Calculated properties

Janus SnSSe (P3m1) by PBE+D3(BJ) -> bulk modulus 35 GPa
Cd2LaSbO6 (R-3) by MACE-MPA-0 (machine-learned potential) -> bulk modulus 126 GPa
InSi2VO8 (I-4m2) by SevenNet-l3i5 (machine-learned potential) -> bulk modulus 193 GPa
B1 KH by DFT-r2SCAN -> bulk modulus 15 GPa; vs measured: bulk modulus = 15.6 GPa (powder, high-pressure X-ray diffraction)
TiN (Fm-3m), on the lattice of HfN by DFT-PBE -> bulk modulus 106 GPa; vs measured: unstrained TiN (rock-salt, Fm-3m): bulk modulus = 318 GPa
NbP (I4_1md) by DFT (LDA) -> bulk modulus 211 GPa; vs measured: bulk modulus = 207 GPa (synchrotron XRD in a diamond anvil cell)
cubic SrSnO3 (Pm-3m) by MACE-MPA-0 (machine-learned potential) -> bulk modulus 140 GPa
half-Heusler HfPdSn by revPBE -> bulk modulus 117 GPa